Calculated properties

LDA predicts that antiperovskite Y3TlC (Pm-3m) has a cell volume per atom of 22 Å3/atom.

PBEsol+D3(BJ) gives monoclinic NaLiZnSnSe4 (#7) a cell volume per atom of 26 Å3/atom.

r²SCAN gives monoclinic MgCd2Se3 (#9) a cell volume per atom of 28 Å3/atom.

EAM (force field) gives orthorhombic TiTaWMo (#35) a cell volume per atom of 17 Å3/atom.

HSE predicts that rock-salt InAs (Fm-3m) has a cell volume per atom of 23 Å3/atom. Experimentally, InAs (F-43m) has a volume of 27.79 Å³/atom (diffraction).

GAM gives monoclinic Mg3Zn3S2Te3Se (#8) (+1% [010] uniaxial strain) a cell volume per atom of 28 Å3/atom.

GGA-PBEsol gives orthorhombic magnesium selenide (#59) a cell volume per atom of 28 Å3/atom.

BEEF-vdW predicts that GaBiO4 (Cmmm) has a cell volume per atom of 12 Å3/atom.

SOGGA gives monoclinic indium disilicate (#12) (-2% [001] uniaxial strain) a cell volume per atom of 12 Å3/atom. Experiment gives unstrained In2Si2O7 (C2/m) a volume of 11.89 Å³/atom (300 K, diffraction).

HSE predicts that Sr2Sn2AsP (Pm) has a cell volume per atom of 28 Å3/atom.

r²SCAN predicts that InBPAs (Pmm2) has a cell volume per atom of 20 Å3/atom.

PET-OMat-S (machine-learned potential) predicts that orthorhombic Lu2TiO5 (#63) has a cell volume per atom of 14 Å3/atom.

GGA-PBEsol gives orthorhombic EuLaZnIn (#44) a cell volume per atom of 27 Å3/atom.

r²SCAN predicts that rhombohedral magnesium cyanamide (#166) ((0001) plane strained biaxially by -1%) has a cell volume per atom of 11 Å3/atom.

OFR2 gives half-Heusler NbRhSn (+1.5% [111] uniaxial strain) a cell volume per atom of 19 Å3/atom. In the lab, unstrained NbRhSn (F-43m) shows a volume of 19.21 Å³/atom (diffraction).

r²SCAN gives orthorhombic HfMoGe (#62) (+0.5% [010] uniaxial strain) a cell volume per atom of 17 Å3/atom.